Simulation summary

Calculations on the (0001) surface plane of rhombohedral Sc2Pd6B (R-3m, #166) with DFT-r2SCAN yield a workfunction of 4.62 eV. With DFT-r2SCAN, we obtain for B2 nickel beryllide (spin-paired calculation) a formation energy from the elements of -0.46 eV atom⁻¹. With r2SCAN+U+rVV10, we obtain for monoclinic CdV2F12 (P2_1, #4) a formation energy from the elements of -2.74 eV atom⁻¹. Calculations on Ag3In2(AsO4)3 (R-3c) with DFT-HSE06 yield a formation energy from the elements of -1.12 eV atom⁻¹. With DFT-r2SCAN, we obtain for wurtzite MgS (P63mc) a bulk modulus B_0 of 60 GPa. Experiment gives MgS (Fm-3m) a bulk modulus of 78.9 GPa. With DFT-r2SCAN, we obtain for triclinic NiSn3V16O48 (P1, #1) a density ρ of 3.40 g/cm^3, a formation energy ΔE_cp relative to the most competing phases of 57 meV per atom and a cohesive energy of 5.56 eV atom⁻¹. Calculations on Mg4As2Te (Fd-3m) with DFT-HSE06 yield a calculated lowest direct bandgap of 1.87 eV. With DFT-r2SCAN, we obtain for orthorhombic TlBa2TaNb2O10 (Cmcm, #63) a density ρ of 6.77 g/cm^3, a formation energy ΔE_cp relative to the most competing phases of 12 meV per atom and a cohesive energy of 6.41 eV atom⁻¹. Calculations on rhombohedral TlLaTe2 (R-3m, #166) with DFT-HSE06 yield a calculated VBM–CBM gap of 1.35 eV. Calculations on monoclinic CuBS2 (P2_1/c, #14) with r2SCAN+rVV10 yield a magnetization M of 0.00 μB/atom. Calculations on tetragonal Ni3Pt2Ga10 (P4/mbm, #127) with DFT-r2SCAN yield a bulk modulus B_0 of 127 GPa. Calculations on the (131) surface plane of monoclinic La3GeTe2 (C2/m, #12) with r2SCAN+rVV10 yield a specific surface energy of 0.69 J/m2. Calculations on monoclinic BiCuP2Se6 (C2/c, #15) with HSE06+D3 yield a calculated VBM–CBM gap of 1.83 eV. Experimentally, BiCuP2Se6 (P-31c) has a band gap of 1.2 eV (powder, 295 K, diffuse reflectance). With r2SCAN+rVV10, we obtain for CaPbBi2Mn4Al2O16 (Pm) a cell volume per atom of 12.0 Å³/atom. Calculations on GdTe (Fm-3m) with DFT-r2SCAN yield a cell volume per atom of 30.2 Å³/atom. With DFT-r2SCAN, we obtain for Ni34Zn12N11 (Amm2) a cell volume per atom of 10.4 Å³/atom. Calculations on trigonal actinium oxide (Ac2O3) (P-3m1, #164) with r2SCAN+rVV10 yield a density ρ of 9.19 g/cm^3, a formation energy ΔE_cp relative to the most competing phases of -474 meV per atom and a cohesive energy of 6.88 eV atom⁻¹. Measurements on it find a density of 9.19 g/cm³ (printed as specific gravity). With DFT-r2SCAN, we obtain for monoclinic BiMo2O7 (P2/c, #13) a largest atomic magnetic moment of 0.19 Bohr magnetons, a magnetic polarization J of 0.00 T and a magnetic energy difference ΔE = E_other − E_FM (lowest-energy other order) of -10 meV per magnetic atom. Calculations on monoclinic LiMg2Al2PTe4 (C2, #5) with DFT-r2SCAN yield a density ρ of 3.71 g/cm^3, a formation energy ΔE_cp relative to the most competing phases of 63 meV per atom and a cohesive energy of 3.32 eV atom⁻¹. Calculations on the (001) surface of CaRu2Ge2 (I4/mmm) (another cut) with DFT-r2SCAN yield a specific surface energy of 1.18 J/m2. With DFT-r2SCAN, we obtain for BaSi7N10 (P1) a formation energy from the elements of -1.24 eV atom⁻¹. With DFT-r2SCAN, we obtain for trigonal Cs6Pb6Ti4Si2O21 (P-31m, #162) a bulk modulus B_0 of 37 GPa. Calculations on the (001) surface plane of orthorhombic indium(I) tetrafluoroborate (InBF4) (Pnma, #62) with r2SCAN+rVV10 yield a specific surface energy of 0.16 J/m2. Calculations on trigonal Mg5O4(OH)F (P-3m1, #164) with r2SCAN+rVV10, without spin-orbit coupling, over all directions yield a conduction-band effective mass of 0.71 mₑ. With DFT-HSE06, we obtain for X2-thulium oxyorthosilicate a cell volume per atom of 12.9 Å³/atom. In experiments on Tm2SiO5 (P21/c), the volume is 12.20 Å³/atom (diffraction). With DFT-r2SCAN, we obtain for the (0001) surface plane of rhombohedral Ti2TaSn2C2 (R-3m, #166) a specific surface energy of 0.40 J/m2. With DFT-r2SCAN, we obtain for a neutral Si vacancy in Si6C6H7 (Cm) (Si-rich) a formation enthalpy of 0.23 eV. Calculations on the (1-10) surface of Mg15BeSi16As24P8 (P1) with DFT-r2SCAN yield a specific surface energy of 0.79 J/m2. With DFT-r2SCAN, we obtain for rhombohedral potassium hexafluoroarsenate (KAsF6) (R-3, #148) a magnetization M of 0.00 μB/atom. Calculations on BiAlO3 (Pmc21) with r2SCAN, averaged at 300 K, over all directions yield an average hole effective mass of 0.65 mₑ. Calculations on rhombohedral HgIn2Se3S (R-3m, #166) with the study of doping limits (r2SCAN+rVV10, against HSE06's band edges) yield a p-type doping limit above the VBM of 0.82 eV and an n-type Fermi-level pinning position below the conduction band edge of -0.99 eV. With DFT-r2SCAN, we obtain for CaSi2S5 (Cmce) a formation energy from the elements of -1.18 eV atom⁻¹.